Computed values

SrNiGeN (P4/nmm) / DFT-r2SCAN / a-axis lattice constant: 3.787 Å / cell parameter along the c axis: 9.079 Å / volumetric mass density: 5.943 g/cm³ / average nearest-neighbor distance ⟨d_NN⟩: 2.143 Å
CsCl-type CoGa, +3% isotropic strain within the (111) plane / MACE-MPA-0 (machine-learned potential) (remark: without LO-TO splitting) / highest-frequency Γ mode without LO–TO splitting: 223 cm-1
ZrPt5 (Cmmm) / DFT-r2SCAN / lowest Γ-point phonon frequency excluding acoustic modes (imaginary reported as negative): 89.73 cm-1
MgY2ScN (P4/mmm) / optB88-vdW (remark: doubtful: it includes the strain energy of another functional's geometry) / E_form: -0.9 eV atom⁻¹
TiV2TaSi4 (Pmm2) / DFT-HSE06 / density of states within about 0.2 eV of the Fermi energy: 0.399 states/eV per atom
NbCu2Al (P4mm) / HSE03 / theoretical band gap E_g: 0.0 eV
HgF (I4/mmm) / LDA+SOC / atomic volume: 17 A^3/atom; vs lab value: volume 18.25 Å³/atom (diffraction)
Sc3ZnC (Pm-3m) / DFT (LDA) (remark: doubtful: the average over energy may be far from the value at the Fermi level itself, and can even change the other way) / density of states within about 0.2 eV of the Fermi energy: 1.515 states/eV per atom
KBO2 (I-42d) / DFT (LDA) (remark: doubtful: it includes the strain energy of another functional's geometry) / E_form: -2.5 eV atom⁻¹; vs lab value: KBO2 (R-3c): formation enthalpy -994.96 kJ/mol (298 K)
Hf4GaPb (I422), cell parameters taken from Hf4AlPb / TM / density of states within about 0.2 eV of the Fermi energy: 0.605 states/eV per atom
Ti4TaCu3 (P4/mmm) / DFT-r2SCAN / compression modulus: 140 GPa
Mg2AsPSe6 (R3) / r2SCAN+rVV10 / E_form: -0.7 eV atom⁻¹
Ta3Nb2Mo (Cmmm) / MACE-MPA-0 (machine-learned potential) / compression modulus: 199 GPa
TiNbSn2As2 (P4mm) / HISS / atomic volume: 19 A^3/atom
LiBeP (F-43m) / DFT-PBEsol / E_form: -0.5 eV atom⁻¹
MgGdSc2Pt2 (C2/m) / DFT-PBEsol / density of states within about 0.4 eV of the Fermi energy: 0.846 states/eV per atom / spin polarization around the Fermi energy: -11.39 % / max. Γ phonon freq. (computed cell): 300.9 cm-1 / maximum local spin moment: 7.053 Bohr magnetons
Mo3Ru2Cu3 (Amm2) / DFT-PBEsol (remark: without LO-TO splitting) / highest-frequency Γ mode without LO–TO splitting: 258 cm-1
Ca2SCl2 (R-3m) / r2SCAN+D3(BJ) / average electron effective mass: 0.80 m0
CaYPd4Zn2 (P-6m2) / TM / atomic volume: 18 A^3/atom
beta-MoGe2 / DFT-PBEsol / density of states within about 0.2 eV of the Fermi energy: 0.236 states/eV per atom / average Fermi velocity: 3.984 10⁵ m/s
BaZrN2 (P4/nmm), at p = 16 GPa / DD-PBE0 / theoretical direct band gap: 1.817 eV; vs lab value: BaZrN2 (P4/nmm) at ambient pressure: smallest direct gap 1.99 eV (298 K, diffuse reflectance)
AgPbSeF (P4/nmm), -1% isotropic strain within the (001) plane / DFT-PBEsol / lowest Γ-point phonon frequency excluding acoustic modes (imaginary reported as negative): 40.06 cm-1 / ⟨ε_∞⟩: 10.43 / directionally averaged long-wavelength refractive index: 3.229
SrCd2O3 (P-3m1) / DFT (LDA) / atomic volume: 14 A^3/atom
Y3NiIn2Al3 (P-62m) / TM / density of states within about 0.2 eV of the Fermi energy: 0.347 states/eV per atom